- KNaH2Te2 (Pm, monoclinic), uniaxial strain ε = +1.2% along [010]: WC volume per atom 26 Å³/atom
- half-Heusler TaFeSb: MACE-MPA-0 (machine-learned potential) volume per atom 17 Å³/atom
- GaHg (P213), -2% uniaxial strain along [001]: DFT-PBE volume per atom 23 Å³/atom
- MgZn5O6 (P31m, trigonal), -2.25% (0001) biaxial strain: DFT-PBE volume per atom 12 Å³/atom
- ordered Sn0.5Si0.5O2 (Pmmm, orthorhombic), external pressure of 5 GPa: rigid-ion Morse (force field) volume per atom 10 Å³/atom
- TaTiC2 (P4/mmm), +0.8% uniaxial strain along [100]: DFT-PBE volume per atom 11 Å³/atom
- CsBSe3 (P2_1/c, monoclinic), uniaxial strain ε = -2% along [010]: MACE-MPA-0+D3(BJ) (machine-learned potential) volume per atom 28 Å³/atom; vs observed: unstrained CsBSe3 (P21/c): volume 28.56 Å³/atom (diffraction)
- ordered Ga0.25Al0.75P (Cm, monoclinic): GFN1-xTB (tight binding) volume per atom 22 Å³/atom
- Ga3AlO6 (Cm), +0.8% biaxial strain in the (001) plane: GFN1-xTB (tight binding) volume per atom 11 Å³/atom
- CdPtSe2 (P-3m1, trigonal): SevenNet-0 (machine-learned potential) volume per atom 27 Å³/atom
- cubic Rb3Bi (Fm-3m, cubic), uniaxial strain ε = -0.75% along [111]: PBE+D3 volume per atom 46 Å³/atom
- NaLiTi2O4 (C2/m), +1% biaxial strain in the (001) plane: DFT-PBEsol volume per atom 10 Å³/atom